First-principles data

Task: estimate the r²SCAN+rVV10 result for bilayer MnBi2Se4 (remark: this method failed a lab check: work of separation).
Answer: work of adhesion (Wad) 0.294 J/m²

Q: What does r²SCAN+rVV10 give for a film of Cu(110) on Pt₂Si(101)?
A: The ideal work of separation (W_sep) is 3.38 J/m², the shortest nearest-neighbour distance across the interface is 2.36 Å and the interfacial contact potential is -0.590 eV.

Q: What does r²SCAN+rVV10 give for a film of BaMoO₄(101) on Ta₃N₅(001)?
A: The ideal work of separation (W_sep) is 1.53 J/m², the shortest nearest-neighbour distance across the interface is 2.01 Å and the interface dipole is -1.38 eV.

Q: What does r²SCAN+rVV10 with HSE06 band edges give for tetragonal PbTiO₃(100) covered by Cu₂ZnSnSe₄(001), lattice match 2?
A: The valence band step from PbTiO₃ to Cu₂ZnSnSe₄ is 1.59 eV and the conduction band step from PbTiO₃ to Cu₂ZnSnSe₄ is -0.509 eV.

Task: estimate the r²SCAN+rVV10 with HSE06 band edges result for C2/c Li3TaO4(001) on F-43m InP(110), fit 2.
Answer: valence band step from InP to Li₃TaO₄ -2.43 eV and conduction band step from InP to Li₃TaO₄ 2.34 eV

Q: What does r²SCAN+rVV10 give for a film of Bi(01-12) on monoclinic BiVO₄(11-1) (remark: this method failed a lab check: work of separation)?
A: The ideal work of separation (W_sep) is 0.398 J/m².

Q: What does r²SCAN+rVV10 with HSE06 band edges give for a bilayer with SnS₂ on top of WSi₂N₄?
A: The conduction band step from WSi₂N₄ to SnS₂ is -1.97 eV.

Q: What does r²SCAN+rVV10 with HSE06 band edges give for P63cm YInO3(10-10) on F-43m ScPtSb(100)?
A: The valence band step from ScPtSb to YInO₃ is -3.35 eV and the conduction band step from ScPtSb to YInO₃ is -0.551 eV.

Q: What does r²SCAN+rVV10 with HSE06 band edges give for Sr₂SnS₄(100) covered by hexagonal CdSe(10-10)?
A: The valence band step from Sr₂SnS₄ to CdSe is 0.422 eV and the conduction band step from Sr₂SnS₄ to CdSe is -1.71 eV.

Q: What does r²SCAN+rVV10 give for a film of HfN(100) on AlAs(110)?
A: The shortest nearest-neighbour distance across the interface is 2.66 Å and the interface dipole is -2.79 eV.

Task: estimate the r²SCAN+rVV10 with HSE06 band edges result for LaOF(001) covered by LiF(100).
Answer: valence band step from LaOF to LiF -2.73 eV and conduction band step from LaOF to LiF 2.72 eV

Q: What does r2SCAN give for hexagonal Nb₃Te₄ (space group P6₃/m)?
A: The incompressibility is 62 GPa.
In the lab, it shows a bulk modulus of 70 GPa (synchrotron powder X-ray diffraction in a diamond anvil cell).